When Cs3Sb2I9 (space group P-3m1) (on the r2SCAN+rVV10 structure) is calculated with HISS, the computed band gap is 2.0 eV. Experiment gives it a band gap of 2.05 eV (layered perovskite). We ran rVV10 on Mg3Al2Si3O12 (space group Ia-3d) and found that its effective isotropic shear modulus μ is 83.6 GPa, its effective isotropic Young modulus Y is 214 GPa, its isotropic transverse contraction ratio is 0.278, its elastic constant C11 is 274 GPa, its elastic constant C12 is 103 GPa and its elastic constant C13 is 103 GPa. When it is measured, the shear modulus is 89.6 GPa (pyrope), the Poisson's ratio is 0.274 (295 K, Voigt-Reuss-Hill average of measured elastic constants), the C11 is 296.2 GPa (pyrope, garnet, single crystal, 298 K) and the C12 is 111.1 GPa (pyrope, garnet, single crystal, 298 K). We ran r2SCAN+rVV10 on InF3 (space group R-3c) and found that its volume is 14 A^3/atom. When it is measured, the volume is 15.19 Å³/atom (diffraction). When zinc-blende InP (space group F-43m) is calculated with revPBE+D3, the ε_∞ is 10.6. Measurements on it find an electronic permittivity of 9.52 (300 K). We ran vdW-DF-cx on GaMo4S8 (space group F-43m) and found that its ΔH_f is -0.9 eV per atom. When KAl3(SO4)2(OH)6 (space group R-3m) is calculated with optB88-vdW, the volume is 9 A^3/atom. Measurements on it find a volume of 9.42 Å³/atom (diffraction). When BaV6O11 (space group P6_3/mmc) is calculated with optB88-vdW, the volume is 11 A^3/atom. We ran vdW-DF2 on Cr2N (space group P-31m) and found that its ΔH_f is -0.3 eV per atom. In experiments on it, the formation enthalpy is -25.2 kcal/mol (hexagonal).